Computed values

Calculations on CsPdCu₅P₂ (No. 123) with r²SCAN yield a modulus of elasticity in shear of 25 GPa and a Young's modulus E of 65 GPa.

Calculations on Y₂Zr₃C₂N₃ (No. 139) with r²SCAN yield a modulus of elasticity in shear of 157 GPa and a Young's modulus E of 375 GPa.

Calculations on ScHfO₃F (No. 14) with r²SCAN yield a modulus of elasticity in shear of 84 GPa and a Young's modulus E of 217 GPa.

With r²SCAN, we obtain for PbTcO3 (Fd-3m) a modulus of elasticity in shear of 77 GPa and a Young's modulus E of 200 GPa.

Calculations on Cs₂ZnSnSe₄ (No. 132) with r²SCAN+rVV10 yield a modulus of elasticity in shear of 20 GPa and a Young's modulus E of 50 GPa.

Calculations on Ba₃BiAs (No. 14) with r²SCAN+rVV10 yield a modulus of elasticity in shear of 12 GPa and a Young's modulus E of 31 GPa.

With r²SCAN+U, we obtain for alpha-PbO2-type MnF₂ a modulus of elasticity in shear of 25 GPa and a Young's modulus E of 69 GPa. Experiment gives MnF2 (P42/mnm) a shear modulus of 30 GPa (single crystal, Voigt-Reuss-Hill average of measured single-crystal constants).

With r²SCAN, we obtain for Cu2HgO4 (I41/a) a modulus of elasticity in shear of 43 GPa and a Young's modulus E of 118 GPa.

With r²SCAN, we obtain for RbZn₂GaS₄ (No. 15) a modulus of elasticity in shear of 22 GPa and a Young's modulus E of 57 GPa.

With r²SCAN, we obtain for CaZnS₂ (No. 186) a modulus of elasticity in shear of 25 GPa and a Young's modulus E of 66 GPa.

With r²SCAN+rVV10, we obtain for Bi₂Ge₃Se₆ (No. 160) a modulus of elasticity in shear of 19 GPa and a Young's modulus E of 47 GPa.

Calculations on Mg₃Si₄O₁₀(O₂) (No. 9) with r²SCAN+rVV10 yield a modulus of elasticity in shear of 31 GPa and a Young's modulus E of 82 GPa.

Calculations on kappa-Ga2O3 (Pna21) with r²SCAN yield a modulus of elasticity in shear of 77 GPa and a Young's modulus E of 205 GPa. Experiment gives Ga2O3 (Pna21) a Young's modulus of 256.1 GPa (film, (001) face, nanoindentation). Experiment gives Ga2O3 (β, C2/m) a shear modulus of 88 GPa (298 K, Voigt average of measured single-crystal stiffnesses).

Calculations on CsCo24Ge26 (Pm) with r²SCAN yield a modulus of elasticity in shear of 34 GPa and a Young's modulus E of 83 GPa.

Calculations on Li₂HoYTe₄ (No. 164) with r²SCAN+rVV10 yield a modulus of elasticity in shear of 25 GPa and a Young's modulus E of 60 GPa.

With r²SCAN, we obtain for Ni₂CuAl₃ (No. 65) a modulus of elasticity in shear of 80 GPa and a Young's modulus E of 205 GPa.

With r²SCAN, we obtain for ThIr₂As (No. 63) a modulus of elasticity in shear of 57 GPa and a Young's modulus E of 156 GPa.

Calculations on Fe₂SiO₄ olivine with r²SCAN+U yield a modulus of elasticity in shear of 46 GPa and a Young's modulus E of 124 GPa. Measurements on it find a shear modulus of 51 GPa (300 K, isotropic average) and a Young's modulus of 141 GPa (296 K, from the bulk modulus and Poisson's ratio measured by Chung).

Calculations on Ti₄Nb₂S₉ (No. 164) with r²SCAN+rVV10 yield a modulus of elasticity in shear of 34 GPa and a Young's modulus E of 85 GPa.

With r²SCAN+rVV10, we obtain for Na₃ScCl₆ (No. 1) a modulus of elasticity in shear of 10 GPa and a Young's modulus E of 25 GPa.

Calculations on HoNi4As2 (P42/mnm) with r²SCAN yield a modulus of elasticity in shear of 70 GPa and a Young's modulus E of 184 GPa.

Calculations on Ag₂HfO₃ (No. 157) with r²SCAN yield a modulus of elasticity in shear of 27 GPa and a Young's modulus E of 72 GPa.

Calculations on Cs₂Cu₃Se₄ (No. 69) with r²SCAN yield a modulus of elasticity in shear of 8 GPa and a Young's modulus E of 21 GPa.

Calculations on PbMg2ZrO6 (R-3) with r²SCAN yield a modulus of elasticity in shear of 72 GPa and a Young's modulus E of 185 GPa.

Calculations on Na₅Al₃₂Ge₄ (No. 99) with r²SCAN+rVV10 yield a modulus of elasticity in shear of 29 GPa and a Young's modulus E of 73 GPa.

Calculations on Cu4Pd12Se3S4 (I-43m) with r²SCAN yield a modulus of elasticity in shear of 39 GPa and a Young's modulus E of 107 GPa.

With r²SCAN, we obtain for perovskite PrGaO₃ a modulus of elasticity in shear of 90 GPa and a Young's modulus E of 231 GPa.

Calculations on Y₅Al₃C₄ (No. 127) with r²SCAN yield a modulus of elasticity in shear of 79 GPa and a Young's modulus E of 190 GPa.

With r²SCAN, we obtain for LiAgGa₂O₄ (No. 164) a modulus of elasticity in shear of 55 GPa and a Young's modulus E of 148 GPa.

Calculations on Zr3Al (Pm-3n) with r²SCAN yield a modulus of elasticity in shear of 54 GPa and a Young's modulus E of 137 GPa. When Zr3Al (L1_2, Pm-3m) is measured, the Young's modulus is 135 GPa.

With r²SCAN, we obtain for CaLaAgHgO₄ (No. 13) a modulus of elasticity in shear of 20 GPa and a Young's modulus E of 57 GPa.

Calculations on Hf₆Tl₃C₄ (No. 187) with r²SCAN yield a modulus of elasticity in shear of 89 GPa and a Young's modulus E of 220 GPa.